Calculated properties

DFT-LDA predicts that Zr<sub>3</sub>CN (0001) in No. 148 (21.1 Å thin film) has a work function of 4.84 eV. GGA-PBEsol predicts that Si at the P position (site 1 of 2) in Nb<sub>4</sub>AsP<sub>3</sub> in No. 5 (16.7% Si-doped) (remark: doubtful: the average over energy may be far from the value at the Fermi level itself, and can even change the other way) has a density of states within about 0.4 eV of the Fermi level of 0.357 states/eV per atom. DFT-LDA gives Mn<sub>2</sub>V<sub>2</sub>O<sub>7</sub> in No. 12 a lattice constant a of 6.116 Å, a lattice constant b of 8.502 Å, a lattice constant c of 4.968 Å, a density of 4.240 g/cm³, a mean distance to the nearest neighbour of 1.786 Å and a β of the conventional cell of 101.0 °. As measured, it has a = 6.713, b = 8.725, c = 4.969 Å (beta, monoclinic, diffraction, on the paper's own axes) and a density of 3.79 g/cm³ (thortveitite type, pycnometry). DFT-LDA predicts that CdAs (0 0 1) in No. 61 (4.1 Å thin film) (remark: doubtful: it includes the strain energy of another functional's geometry) has a surface energy of 0.58 J/m2. r2SCAN+D3(BJ) gives BiTeCl in P63mc a lattice constant a of 4.261 Å, a lattice constant c of 12.62 Å, a density of 6.229 g/cm³, a mean distance to the nearest neighbour of 2.986 Å and a mean spacing of the layers of 6.308 Å. As measured, it has a = 4.241 Å. PW91 gives NbMo<sub>2</sub> in No. 164 (remark: doubtful) a mean Fermi velocity of 7.353 10⁵ m/s. PBE+D3(BJ) gives Sn2S3Se in Pm a lattice constant a of 5.868 Å, a lattice constant b of 3.712 Å, a lattice constant c of 6.421 Å, a density of 4.898 g/cm³, a mean distance to the nearest neighbour of 2.607 Å and a β of the conventional cell of 90.03 °. DFT-LDA predicts that a neutral vacancy on the Nb sublattice in Nb<sub>2</sub>CN in No. 166 (28-atom supercell) has a density of states within about 0.4 eV of the Fermi level of 0.336 states/eV per atom.